CaK2H4 in I4/mmm, No. 139; LDA (remark: doubtful); harmonic mean of the directional hole effective masses: 2.117 m_e
Ta2Zr2C3 in C2/m, No. 12, P = 4.5 GPa; PBEsol; calculated band gap Eg: 0.00 eV
Pb2IrCa in Cmcm, No. 63, -2% biaxial strain parallel to (001); PBEsol; density of electronic states g(E) within roughly 0.2 eV on either side of the Fermi level: 0.500 states/eV per atom; energy difference ΔE with respect to the unstrained lattice: 4.490 meV atom⁻¹; average in-plane stress (tensile positive): -1.545 GPa
CrNb2CN2 in P-3m1; PBEsol; average volume per atom: 10.0 Å3/atom
Ni3Co5 in I-4m2, No. 119; HSEsol; density of electronic states g(E) within roughly 0.2 eV on either side of the Fermi level: 0.346 states/eV per atom; spin polarization near EF: -46.50 %; largest local magnetic moment (spin contribution): 2.068 μB
PdPtCo2 in P4/mmm, No. 123, uniaxial [001] strain of +1%, laterally clamped; PBEsol; average nearest-neighbor distance: 2.625 angstrom; shortest bond length from Co to its first coordination sphere: 2.622 angstrom; d_max from Co to its first coordination shell: 2.645 angstrom
Ga3B5N7P in P3m1, No. 156; SevenNet-0 (machine-learned potential); formation energy: -0.47 eV atom⁻¹
Heusler InFeCo2 in Fm-3m, No. 225; revTPSS; average volume per atom: 12.8 Å3/atom [measured: volume = 11.67 Å³/atom (diffraction)]
Mg3HgZnSe5 in R3m; HSE06; density: 4.638 g/cm3; average nearest-neighbor distance: 2.553 angstrom; lattice constant a: 4.205 angstrom; unit cell dimension c: 51.46 angstrom; mean Se-site bond distance (CN = 4): 2.576 angstrom
CoPt2TiGe2 in P-6m2, No. 187; HSE06; calculated band gap Eg: 0.00 eV
Mg3ZnO4 in Pmmm; PBEsol; static dielectric constant ε0: 12.7
Si2H2Cl4 in P21/c, No. 14, P = 2 GPa; HSE06; calculated band gap Eg: 5.62 eV
AlMn in Pm-3m, No. 221; TM; average volume per atom: 12.4 Å3/atom
CuAlCo5 in I4mm, No. 107, +1.6% biaxial strain parallel to (001); EV93; density of electronic states g(E) within roughly 0.2 eV on either side of the Fermi level: 1.006 states/eV per atom; spin polarization near EF: -67.46 %; largest local magnetic moment (spin contribution): 1.783 μB
RuN3O3Br in P63mc, No. 186; rVV10; calculated lowest direct bandgap: 1.008 eV
Ag2AsPO6 in C2/m, No. 12; vdW-DF-cx (remark: doubtful: it includes the strain energy of another functional's geometry); formation energy: -1.17 eV atom⁻¹
BiSc4Se3 in Pmmm, No. 47, uniaxial strain ε = +1.2% along [010]; LDA; density of electronic states g(E) within roughly 0.2 eV on either side of the Fermi level: 0.588 states/eV per atom
Ga2AlN3 in Cm, Cm order with 44% unlike pairs; r²SCAN; formation energy: -1.01 eV atom⁻¹
Ni3Co3PtMn in Amm2, No. 38; PBEsol+DMFT; largest paramagnetic-state d-shell local moment at long times: 3.300 μB; maximum short-time (τ = 0) d-shell moment: 3.521 μB
PdTa in P4/nmm, No. 129, +1.5% biaxial strain parallel to (001); r²SCAN; relative change in the (001) interplanar spacing: -1.625 %
ZrTeS4 in P2/m, No. 10; r2SCAN+D3(BJ); calculated band gap Eg: 1.18 eV
Ne in Im-3m, No. 229; HSE06+D3 (remark: doubtful: two programs disagree under rVV10); average nearest-neighbor distance: 2.906 angstrom; lattice constant a: 3.355 angstrom; mean Ne-site bond distance (CN = 8): 2.906 angstrom
ScSi2 in I4/mmm; rSCAN; density of electronic states g(E) within roughly 0.2 eV on either side of the Fermi level: 0.908 states/eV per atom; Fermi velocity averaged over the Fermi surface: 4.438 10⁵ m/s
InCo2Mg in P4/mmm, No. 123; PBEsol; formation energy: 0.10 eV atom⁻¹
TiTaS2Te2 in P3m1; vdW-DF2; density of electronic states g(E) within roughly 0.2 eV on either side of the Fermi level: 0.770 states/eV per atom
GaPd2Ti2Sb in Ama2, No. 40, P = 2.5 GPa; r²SCAN; calculated lowest direct bandgap: 0.677 eV
vacancy-ordered double perovskite Rb2SeBr6 in Fm-3m, -1.2% uniaxial strain along [111]; PBEsol; average volume per atom: 31.7 Å3/atom
MoBaO4 in I41/a, No. 88, P = 16 GPa; r²SCAN; me*: 1.97 m_e
Sc4C3 in I-43d, No. 220, +0.5% biaxial strain parallel to (001); PET-OMat-S+D3(BJ) (machine-learned potential); average volume per atom: 13.1 Å3/atom
C4Si in R3m, +2.4% uniaxial strain along [0001]; GFN1-xTB (tight binding); calculated lowest direct bandgap: 3.919 eV
PdScLiGe in P4222, No. 93; SCAN (remark: doubtful: it includes the strain energy of another functional's geometry); formation energy: -0.56 eV atom⁻¹
Au3AlO6 in C2/m, No. 12, uniaxial strain ε = +0.5% along [010]; PBEsol; energy difference ΔE with respect to the unstrained lattice: 0.168 meV atom⁻¹; uniaxial stress (tension positive): 1.028 GPa